First-principles data

Task: estimate the MACE-MPA-0 (machine-learned potential) result for TaTi2 (P6_3/mmc, no. 194) (remark: doubtful: it relaxed to a cell whose proportions differ from the given one's by over 8%).
Answer: ΔE_f 0.19 eV/atom

Q: What does WC give for LiGaCl4 (I-4) (at 2 GPa)?
A: The mean atomic volume is 22.5 Å³/atom.

Q: What does LDA give for Cd4SSe2Te (P4/mmm, no. 123)?
A: The computed band gap E_g is 0.00 eV.

Q: What does r2SCAN give for In2Al4P3Sb3 (P3m1, no. 156) (-1% (0001) biaxial strain)?
A: The a is 4.167 Å, the unit-cell parameter c is 20.84 Å, the D_calc is 4.217 g/cm^3, the mean nearest-neighbour distance is 2.490 Å, the d_min(Al–first shell) is 2.355 Å and the d_max from Al to its first coordination shell is 2.661 Å.

Task: estimate the HSE12s result for TaNb2W4Ru (R-3m, no. 166).
Answer: computed band gap E_g 0.00 eV

Q: What does HSE06 give for KRuO3 (P21/c) (+0.5% biaxial strain in the (001) plane)?
A: The d_max from O to its first coordination shell is 2.036 Å.

Q: What does PBEsol give for Rb2MgZnF6 (Fm-3m, no. 225) (at the lattice parameters of Rb2MgCdF6)?
A: The bulk elastic modulus is 44 GPa.

Q: What does HISS give for Au2AlGaO4 (R-3m, no. 166)?
A: The computed band gap E_g is 2.13 eV.

Experiment gives SnFe3 (P63/mmc) an ordered moment of 2.27 μB (single crystal, for Fe, 2 K, SQUID saturation magnetisation per Fe).
Q: What does WC give for SnFe3 (Pm-3m, no. 221)?
A: The DOS within ~0.2 eV of E_F is 0.861 states/eV per atom, the Fermi-surface average of v_F is 2.407 10⁵ m/s, the spin polarization ratio near the Fermi energy is -53.17 % and the maximum atom-resolved spin moment is 2.219 Bohr magnetons.

Task: estimate the HSE06 result for La3Pt7Pd2 (R-3m, no. 166).
Answer: computed band gap E_g 0.00 eV

Task: estimate the PBEsol result for Zr3Co2Cu (P4/mmm, no. 123) (+0.5% (001) biaxial strain).
Answer: mean atomic volume 15.9 Å³/atom

Task: estimate the PET-OMAD-S+D3(BJ) (machine-learned potential) result for Li2TiI6 (P-31m, no. 162).
Answer: bulk elastic modulus 23 GPa

Q: What does WC give for Si2Te5 (C2/m, no. 12) (remark: doubtful: it relaxed to a cell whose proportions differ from the given one's by over 8%)?
A: The DOS within ~0.2 eV of E_F is 0.285 states/eV per atom.

Q: What does PET-OMat-S+D3(BJ) (machine-learned potential) give for bromoform (CHBr3) (P63) (at 4 GPa)?
A: The mean atomic volume is 19.2 Å³/atom.

Task: estimate the vdW-DF3-opt1 result for TaIr (Pm-3m, no. 221).
Answer: computed band gap E_g 0.00 eV

Q: What does PBEsol give for Co9CuSn2 (P-3m1, no. 164)?
A: The ΔE_f is 0.14 eV/atom.

Task: estimate the PBEsol result for WRu5 (P-62m) (on the lattice of WAu5).
Answer: DOS within ~0.2 eV of E_F 1.140 states/eV per atom

Q: What does PBEsol give for Mn6NiAs2 (P-62m) (remark: doubtful)?
A: The DOS within ~0.2 eV of E_F is 0.785 states/eV per atom, the spin polarization ratio near the Fermi energy is -28.68 % and the maximum atom-resolved spin moment is 3.056 Bohr magnetons.

Task: estimate the r2SCAN result for VCrPt6 (P4/mmm, no. 123).
Answer: DOS within ~0.2 eV of E_F 1.010 states/eV per atom, spin polarization ratio near the Fermi energy 47.27 % and maximum atom-resolved spin moment 3.391 Bohr magnetons

Q: What does LDA give for Zr4Ti4CuAg3 (Cm, no. 8) (+3% (010) biaxial strain)?
A: The DOS within ~0.4 eV of E_F is 0.949 states/eV per atom.

Q: What does HSE12 give for TiCu2Al5 (I4/mmm, no. 139)?
A: The mean atomic volume is 14.3 Å³/atom.

Task: estimate the LDA result for C5As4 (R3c, no. 161) (at a pressure of 4 GPa).
Answer: mean atomic volume 12.2 Å³/atom

Task: estimate the SevenNet-0 (machine-learned potential) result for YUO4 (I4_1/amd, no. 141).
Answer: mean atomic volume 12.8 Å³/atom

Task: estimate the vdW-DF2 result for Cu2CoGaSe4 (Fmm2, no. 42) (++− spin pattern).
Answer: net magnetization 0.09 μB per atom